Simulation summary

- monoclinic SbCl$_{5}$ [P2$_{1}$/c]: optPBE-vdW m$_{h}$* (harmonic average over directions) 2.340 mₑ
- tetragonal Sc$_{2}$ZnGeN$_{4}$ [I-42m], on the lattice of ZnGa2GeN4: N12 theoretical bandgap 2.87 eV
- monoclinic ordered In$_{0.625}$Ga$_{0.375}$P$_{0.5}$As$_{0.5}$ [Cm]: PBEsol (remark: doubtful: the gap is so narrow that the bands may be inverted) conduction-band effective mass 0.03 mₑ
- tetragonal Ta$_{2}$AlYO$_{8}$ [I-4]: HSE06 theoretical bandgap 4.95 eV
- delafossite ScCuO2 [R-3m], +4.5% biaxial strain in the (0001) plane, other dimensions held: GW (G0W0 from r²SCAN) theoretical bandgap 3.42 eV; vs measured: unstrained ScCuO2 (3-layer polytype, R-3m): optical gap = 3.88 eV (powder, UV-vis absorption spectra)
- rhombohedral Al$_{3}$Co$_{2}$Fe$_{3}$ [R3m], at 9 GPa: r2SCAN (remark: doubtful) magnetic moment 0.49 μ_B/atom
- tetragonal Ga$_{2}$Y$_{2}$Ge$_{2}$N [I4/mmm]: MS0 density of states within about 0.2 eV of the Fermi energy 0.351 states/eV per atom
- tetragonal Rh$_{3}$Mn$_{2}$In [P4/mmm], +1.6% uniaxial strain along [001]: MACE-MPA-0 (machine-learned potential) volume per atom 15.1 Å³/atom
- tetragonal Cr$_{5}$V$_{3}$ [P4/mmm], +1% biaxial strain in the (110) plane: rMS-RPBEl theoretical bandgap 0.00 eV
- Ti3NbO8 [Cmmm]: MACE-MPA-0 (machine-learned potential) enthalpy of formation -2.83 eV/atom
- trigonal Ca$_{2}$TeF$_{2}$ [P-3m1], -1.5% biaxial strain in the (11-20) plane, other dimensions held: HSE06 mean NN distance 2.419 angstrom, shortest center-to-vertex distance in the F coordination polyhedron 2.255 angstrom, maximum first-shell F–neighbour separation r$_{max}$ 2.522 angstrom
- triclinic ordered KSbS$_{0.5}$Se$_{1.5}$ [P1], at 4 GPa: PBEsol conduction-band effective mass 0.26 mₑ